DFT results

We ran HSE06 on PuBr3Cl (Imma) and found that its computed least direct gap is 1.77 eV.
We ran HSE06 on NiUCl6 (C2/m) and found that its computed least direct gap is 3.06 eV.
We ran GW (G₀W₀@r²SCAN) on beta-V2O5 and found that its computed least direct gap is 3.13 eV, its quasiparticle weight at valence top is 0.71 and its quasiparticle weight at conduction bottom is 0.71. Experiment gives V2O5 (Pmmn) a smallest direct gap of 2.3 eV (powder, diffuse reflectance).
When RbK2BiBr6 (R3) is calculated with HSE06, the computed least direct gap is 4.58 eV, the computed band gap with spin-orbit coupling is 3.41 eV and the computed least direct gap with spin-orbit coupling is 3.44 eV.
When LiCu2AsS4 (I-42m) is calculated with HSE06, the computed least direct gap is 1.78 eV and the computed band gap with spin-orbit coupling is 1.68 eV.
We ran HSE06 on K2NaCaBr5 (Cmc21) and found that its computed least direct gap is 5.44 eV, its computed band gap with spin-orbit coupling is 5.29 eV and its computed least direct gap with spin-orbit coupling is 5.29 eV.
We ran HSE06 on NiSb3(PO4)6 (R3) and found that its computed least direct gap is 2.50 eV and its computed band gap with spin-orbit coupling is 2.48 eV.
We ran r²SCAN+rVV10 on C4H8ClLiO2 (P2_12_12_1) and found that its computed least direct gap is 5.96 eV.
When Ca10(PO4)6S (P-3) is calculated with HSE06, the computed least direct gap is 5.20 eV and the computed band gap with spin-orbit coupling is 5.18 eV.
When Ba2ScMoO6 (I4/mmm) is calculated with HSE06, the computed least direct gap is 1.12 eV.
We ran HSE06 on Ag2TeO5 (Cc) and found that its computed least direct gap is 1.29 eV, its computed band gap with spin-orbit coupling is 1.26 eV and its computed least direct gap with spin-orbit coupling is 1.29 eV.
We ran HSE06 on AuI7 (P-1) and found that its computed least direct gap is 1.09 eV, its computed band gap with spin-orbit coupling is 0.84 eV and its computed least direct gap with spin-orbit coupling is 1.00 eV.